Crystal  Symmetry  System  Theory  Result  expt.
CuMn$_3$Ti$_4$  Im-3m, No. 229  -  r²SCAN  theoretical density 6.30 g/cm³; signed distance to the hull of all other phases (positive above) 41 meV per atom; cohesive energy per atom 4.13 eV/atom; DOS(E$_F$) 1.07 per eV per atom  -
Ti$_2$Mg$_3$B$_{10}$  Cmmm, No. 65  -  GGA-PBE  B$_0$ 186 GPa  -
SbOF  Ibam, No. 72  -  GGA-PBE  net magnetic moment μ 0.0 μ_B/atom  -
V$_3$K$_2$O$_8$  P1, No. 1  -  r²SCAN  theoretical density 2.87 g/cm³; cohesive energy per atom 5.49 eV/atom  -
Mn$_3$RbO$_6$  Cmcm, No. 63  -  r²SCAN+rVV10  V/N 14 Å^3/atom  -
BaCdPb  P63/mmc  -  r²SCAN+rVV10  V/N 35 Å^3/atom  -
ilmenite-type SnMgO$_3$  -  -  DD-r²SCANH with spin-orbit coupling  calculated band gap 6.1 eV  SnMgO3 (phase not stated): optical gap 3.38 eV (film, direct allowed, spray-deposited from 1:1 Mg:Sn solution, annealed at 500 C, Tauc plot)
Hg3Te2I2  I213  -  HSE06+D3  calculated direct gap E$_g$^dir 2.43 eV; theoretical density 7.66 g/cm³; signed distance to the hull of all other phases (positive above) 6 meV per atom  Hg3Te2I2 (C2/c): band gap 1.93 eV; Hg3Te2I2 (monoclinic, C2/c): density 7.508 g/cm³ (calculated from X-ray cell)
PbFCl-type EuOCl  -  -  r²SCAN  theoretical density 6.33 g/cm³; signed distance to the hull of all other phases (positive above) -88 meV per atom; cohesive energy per atom 5.00 eV/atom; DOS(E$_F$) 0.24 per eV per atom  density 6.42 g/cm³
VNa$_5$O$_4$F$_2$  P2$_1$, No. 4  -  r²SCAN  theoretical density 2.59 g/cm³; signed distance to the hull of all other phases (positive above) 37 meV per atom; cohesive energy per atom 4.44 eV/atom  -
ZnCdCl$_4$  C2/m, No. 12  -  r²SCAN+rVV10  V/N 23 Å^3/atom  -
Cr2(HF2)F5  Aem2  -  r²SCAN+U  maximum local moment m$_{max}$ 2.39 μB; net magnetization 0.00 T; energetic preference for ferromagnetism over the lowest-lying alternative ordering -15 meV per magnetic atom  -
TaLa$_3$Sb$_2$As$_3$  P6$_3$/mcm, No. 193  -  r²SCAN  E$_{form}$ -1.3 eV/atom  -
Ca2NiMnO6  P21/c  -  GGA-PBE  theoretical density 4.59 g/cm³; signed distance to the hull of all other phases (positive above) 65 meV per atom; cohesive energy per atom 5.05 eV/atom  -
CoK$_2$H$_7$  Pmm2, No. 25  no spin  r²SCAN  V/N 13 Å^3/atom  -
HfLa$_2$Se$_5$  Pnma, No. 62  -  r²SCAN+rVV10  net magnetic moment μ 0.0 μ_B/atom  -
double perovskite Ca2FeOsO6  P21/c  -  r²SCAN  theoretical density 6.18 g/cm³; cohesive energy per atom 5.64 eV/atom  -
Cr5ReSi2  P-4m2  -  r²SCAN  E$_{form}$ -0.2 eV/atom  -
CdBa$_2$  I4/mmm, No. 139  -  GGA-PBE  E$_{form}$ -0.2 eV/atom  -
Co$_4$V$_4$Ge$_5$  P-43m, No. 215  -  r²SCAN  maximum local moment m$_{max}$ 0.78 μB; net magnetization 0.13 T; modulus of the electron spin polarization P(E$_F$) 62 %  -
MoFeSr$_3$O$_7$  I4mm, No. 107  -  r²SCAN  net magnetic moment μ 0.0 μ_B/atom  -
Fe$_4$TiB$_8$  Immm, No. 71  -  r²SCAN  V/N 8 Å^3/atom  -
C15 V$_2$Ta  Fd-3m, No. 227  -  r²SCAN  shear modulus of elasticity 32 GPa; Young modulus 91 GPa  shear modulus 47.8 GPa (10 K, resonant ultrasound spectroscopy); V2Ta (alloy, Im-3m): Young's modulus 143.8 GPa (295 K, resonant ultrasound spectroscopy)
Mn4O3F2  Pmma  -  r²SCAN+U  calculated band gap 1.4 eV  -